When AsCd2FeO6 (Cmc21) is calculated with PBE+U, the largest spin moment on one atom is 4.190 μB.

When MnSb2Zn (P4/nmm) is calculated with AM05 (remark: not the ground state), the largest spin moment on one atom is 3.045 μB.

When Co4Ga2O7 (P63/mmc) is calculated with DFT-r2SCAN, the largest spin moment on one atom is 2.600 μB.

When CdCoF4 (Cmmm) (+1.5% shear strain between [001] and [100]) is calculated with PBEsol+U, the largest spin moment on one atom is 2.836 μB.

We ran PBE+U on Ag2F7FeSc (Imma) and found that its largest spin moment on one atom is 3.780 μB.

When CeCu2Ge2 (I4/mmm) is calculated with AM05, the largest spin moment on one atom is 0.394 μB. As measured, it has an ordered moment of 1.04 μB (tetragonal, single crystal, for Ce, 1.5 K, neutron diffraction).

When FeO4PdRb3 (Cmcm) is calculated with PBE+U, the largest spin moment on one atom is 4.170 μB.

When Ca3Mn4O12Sr (Pm) is calculated with DFT-r2SCAN, the largest spin moment on one atom is 2.880 μB.

We ran PBE+U on La3ScMn2O8 (P4mm) and found that its largest spin moment on one atom is 4.460 μB.

When MgNiFe4O8 (R3m) (-2.4% biaxial strain in the (0001) plane) is calculated with LAK (remark: not the ground state), the largest spin moment on one atom is 4.173 μB.

When Li4CuCoO4 (P2/m) (+0.5% biaxial strain in the (001) plane) is calculated with DFT-PBE, the largest spin moment on one atom is 0.985 μB, the energy relative to the unstrained cell is 0.232 meV/atom and the mean in-plane stress, positive in tension is 1.119 GPa.

When LaFeAl2O6 (I-42m) is calculated with SCAN (remark: not the ground state), the largest spin moment on one atom is 4.040 μB.

We ran DFT-PBE on GdKSeTe (R3m) (+2.25% biaxial strain in the (0001) plane, other dimensions held) and found that its largest spin moment on one atom is 6.759 μB, its energy relative to the unstrained cell is 7.405 meV/atom and its mean in-plane stress, positive in tension is 1.585 GPa.

We ran DFT (LDA) on V2AlO4 (I41/amd) and found that its largest spin moment on one atom is 2.134 μB.

When F2FeO2Sb (C2/c) is calculated with DFT (LDA), the largest spin moment on one atom is 3.869 μB.

When ClNdO (Cmme) (+2% uniaxial strain along [100], other dimensions held) is calculated with DFT-PBE, the largest spin moment on one atom is 2.828 μB, the energy relative to the unstrained cell is 2.935 meV/atom and the uniaxial stress, positive in tension is 2.805 GPa.

We ran DFT-HSE06 on CoCrFeO6Sc (R3) (+2.25% shear strain between [1-100] and [0001]) and found that its largest spin moment on one atom is 3.997 μB.

We ran PBE+U on CsKCrF6 (P63mc) and found that its largest spin moment on one atom is 2.000 μB.

When SbTeV2 (P-6m2) is calculated with DFT-HSE06 (remark: not the ground state), the largest spin moment on one atom is 2.318 μB.

We ran DFT-r2SCAN on wurtzite MnTe (P63mc) (at 3 GPa) and found that its largest spin moment on one atom is 4.457 μB. When MnTe (NiAs type, P63/mmc) at ambient pressure is measured, the ordered moment is 5 μB (for Mn).

When Ca5Fe4NO13 (Pm) is calculated with PBE+U, the largest spin moment on one atom is 4.220 μB.

When MoO6V2 (P21/c) is calculated with DFT-r2SCAN, the largest spin moment on one atom is 1.410 μB.

We ran PBE+U on FeNa3O3 (P21/c) and found that its largest spin moment on one atom is 4.130 μB.

We ran PBE+U on Be3TlNiF9 (P-6c2) and found that its largest spin moment on one atom is 1.860 μB.